crystal, symmetry, system, expt., functional, remark, result
Al2AsSb, R-3m, "(010) surface, 3.8 Å film", -, GGA-PBEsol, -, surface energy σ 0.54 J m-2
ordered Hf0.75Ti0.25C, Cmce, -, -, PET-OMat-S (machine-learned potential), -, polycrystalline transverse sound velocity 3.662 km s⁻¹; Debye characteristic temperature from elastic data 518.4 K
Ba2InO4, I4/mmm, "(001) surface, 13.1 Å film", -, GGA-PBEsol, -, work function φ 4.14 eV
Ti4FeRu3Al8, P-43m, -, -, GGA-PBEsol, -, V/N 14.0 Å3/atom
CuO2Br, -, "(11-20) film, about 9 Å thick (on the ordered crystal's own axes), with Co for the outermost Cu", -, GGA-PBEsol, -, ⟨d_NN⟩ 1.915 Å; vertical distance between the top and bottom atoms 8.370 Å; nearest-neighbour distance from a substitution site to the rest of the slab 1.757 Å
Li4Mg2SiGe, Cmm2, "neutral F interstitial, 32-atom cell", -, HSE, -, theoretical widest DOS gap near the Fermi level E_F 0.241 eV; theoretical highest occupied to lowest unoccupied eigenvalue gap 0.000 eV
AuPd2InSn2, P-3m1, "(10-10) surface, 4.0-Å-thick slab", -, r²SCAN, -, work function φ 4.45 eV
two-layer pseudowollastonite (CaSiO3), -, "boron dopant on a silicon site (site 1 of 2), on 1 of 6 sublattice sites", -, GW (G0W0 from HSE06), doubtful, theoretical widest DOS gap near the Fermi level E_F 4.551 eV
FeB, Cmcm, -, "FeB (Pnma): ordered moment = 1.1 μB (for Fe, 4 K, magnetisation)", MS-B86bl, -, "near-Fermi-level density of states (DOS, window half-width ≈ 0.2 eV) 0.630 states/eV per atom; mean magnitude of the group velocity on the Fermi surface 3.174 10⁵ m/s; spin polarization ratio near the Fermi energy -37.97 %; highest spin moment of any atom 1.446 Bohr magnetons"
diamond-cubic Ge, Fd-3m, "Nb substituting for Ge, 1 in 32", -, HSE, -, theoretical widest DOS gap near the Fermi level E_F 0.538 eV; theoretical highest occupied to lowest unoccupied eigenvalue gap 0.000 eV
Ta4Rh5, I4/mmm, "(100) surface, 8.4 Å film", -, PET-OMat-S (machine-learned potential), -, surface energy σ 2.52 J m-2
FeCo3Pd2, P-3m1, -, -, MACE-MPA-0 (machine-learned potential), -, VRH shear modulus G 70.79 GPa; modulus of elasticity (Hill average) 186.8 GPa; second-order elastic constant C11 291.4 GPa; second-order elastic constant C12 122.4 GPa; second-order elastic constant C13 102.1 GPa; second-order elastic constant C33 316.2 GPa